GGA-PBEsol run on xenotime YPO₄ [I4₁/amd] finished: calculated density = 4.292 g/cc, average nearest-neighbor distance ⟨d_NN⟩ = 1.673 angstrom, a-axis length = 6.883 angstrom, cell length c = 6.006 angstrom, mean distance between the phosphorus site and the 4 closest atoms = 1.549 angstrom; vs experiment: density 4.277 g/cm³ (xenotime, X-ray density), a = 6.88, c = 5.98 Å (xenotime, zircon type)
GGA-PBEsol run on cubic KTaO₃ [Pm3̄m], biaxially strained by -1.2% in the (001) plane finished: strain energy E_s = 6.370 meV/atom, mean biaxial stress (tension positive) = -6.532 GPa
r²SCAN run on hcp Ag, initially HCP finished: electronic density of states near the Fermi level (within about 0.2 eV) = 0.275 states/eV per atom, ħω_p (directional average) = 9.226 eV, free-carrier plasma energy in the ab plane = 9.214 eV, c-axis Drude plasma frequency = 9.251 eV, (ρλ)_avg over directions = 8.448 10⁻¹⁶ Ω m², ρλ figure of merit for basal-plane transport = 8.289 10⁻¹⁶ Ω m²; vs experiment: Ag (Fm-3m): plasma energy 9.01 eV (Drude fit by eye to infrared optical constants), plasma energy 9.2 eV (Drude plasma energy), plasma energy 9.1 eV (Drude model parameter)
SCAN run on L12 Pt3Sc [Pm-3m] finished: volume = 15.2 Å³ per atom; vs experiment: volume 15.50 Å³/atom (diffraction)
GGA-PBEsol run on hawleyite (CdS), biaxially strained by +1.5% in the (110) plane finished: bulk modulus B_0 = 57 GPa; vs experiment: unstrained CdS (hexagonal, P63mc): bulk modulus 59 GPa (293 K, polycrystal average from single-crystal data)
GGA-PBEsol run on rhombohedral InF₃ [R3̄c] finished: volume = 15.2 Å³ per atom; vs experiment: volume 15.19 Å³/atom (diffraction)
rigid-ion Morse (force field) run on TiSiO4 [I-4m2] finished: shear modulus (VRH average) = 89.13 GPa, VRH-averaged elastic modulus E = 236.1 GPa, single-crystal elastic constant C11 = 341.0 GPa, single-crystal elastic constant C12 = 208.9 GPa, single-crystal elastic constant C13 = 183.8 GPa, single-crystal elastic constant C33 = 239.5 GPa
DFT-LDA run on cubic SrClF [F4̄3m] (remark: doubtful: the cell and its end members may not have kept one structure) finished: alloy formation enthalpy from the Fm3̄m parent compounds SrF₂ and SrCl₂ = 215.7 meV/atom